Q: What does DFT (LDA) give for ScFeRh (Imma)?
A: The density of states within about 0.4 eV of the Fermi level is 0.918 states/eV per atom, the spin polarisation near the Fermi level is -13.91 % and the largest spin moment on one atom is 2.063 μB.

Q: What does DFT-PBEsol give for CeAlSi (I41md)?
A: The density of states within about 0.2 eV of the Fermi level is 2.002 states/eV per atom, the spin polarisation near the Fermi level is 70.49 % and the largest spin moment on one atom is 0.692 μB.
In experiments on CeAlSi (I41md), the ordered moment is 1.2 μB (single crystal, for Ce, 1.4 K, single-crystal neutron diffraction).

Task: estimate the DFT-PBE result for ferroelectric LiNbO3(11-20) surface (R3c) (thickness t = 5.1 Å) (remark: doubtful: it includes the strain energy of another functional's geometry).
Answer: surface energy 0.69 J/m2

Q: What does PET-OMAD-S (machine-learned potential) give for Nb incorporated on the Hf sublattice in ordered Hf0.25Zr0.75C (Pm-3m) (1 in every 4 substituted)?
A: The substitution energy is 0.38 eV.

Task: estimate the HSE06@PBE result for SnS2(110) surface (I-42d) (thickness t = 15.2 Å).
Answer: calculated smallest direct gap 2.486 eV
As measured, bulk SnS2 (CdI2 type (C6), P-3m1) has a smallest direct gap of 2.88 eV (direct transition, optical absorption).

Q: What does PBE+D3(BJ) give for ordered W0.25Mo0.75SSe (Cm)?
A: The lattice constant a is 25.51 Å, the lattice constant b is 3.216 Å, the lattice constant c is 5.560 Å and the β of the conventional cell is 101.8 °.

Q: What does DFT-PBE give for Nb substituting for Hf (site 2 of 2) in Hf3TiC4 (Cmmm) (16.7% Nb)?
A: The lattice constant a is 6.452 Å, the lattice constant b is 9.121 Å, the lattice constant c is 3.232 Å, the mean distance from the doped site to its 6 nearest neighbours is 2.285 Å and the change in volume per atom is -1.560 %.

Q: What does DFT-PBE give for neutral antisite Ge on the Si sublattice (site 1 of 2) in GeSi2N4 (P21/m) (28 atoms per supercell, pure elements as reference) (remark: doubtful: it includes the strain energy of another functional's geometry)?
A: The formation energy is 2.62 eV.